D019 Ti3In [P6_3/mmc] by r2SCAN => V/N 18.0 A^3/atom
zirconium(IV) selenide [Fd-3m] by r2SCAN => V/N 26.7 A^3/atom
Li4(BH4)Cl3 [Cc] by r2SCAN => V/N 14.2 A^3/atom
mercuric bromoiodide [Pmmn] by r2SCAN+D4 => V/N 37.2 A^3/atom
KCuH2 [I4/mcm] by r2SCAN => V/N 15.6 A^3/atom
LuCo2Si2 [I4/mmm] by r2SCAN => V/N 13.9 A^3/atom
CsGe4(SeH)3Se7 [R3] by r2SCAN+rVV10 => V/N 31.0 A^3/atom
3R-YCuO2 by r2SCAN+rVV10 => V/N 15.2 A^3/atom
RbC4N3 [P-1] by r2SCAN => V/N 19.3 A^3/atom
Ac2HfO5 [Pnma] by r2SCAN => V/N 15.5 A^3/atom
Rb2IrInH6 [Fm-3m] by r2SCAN+rVV10 => V/N 14.5 A^3/atom
CsGaCl4 [Pnma] by r2SCAN+rVV10 => V/N 31.4 A^3/atom [experiment: volume = 31.91 Å³/atom (diffraction)]
rock salt holmium monophosphide by r2SCAN => V/N 22.4 A^3/atom [experiment: volume = 22.26 Å³/atom (diffraction)]
ZrPt3 [I4/mmm] by r2SCAN => V/N 16.4 A^3/atom [experiment: ZrPt3 (Pm-3m): volume = 15.88 Å³/atom (diffraction)]
LaNi2Rh2Si [Cmmm] by r2SCAN => V/N 15.4 A^3/atom
V2Ru [P-3m1] by r2SCAN => V/N 13.3 A^3/atom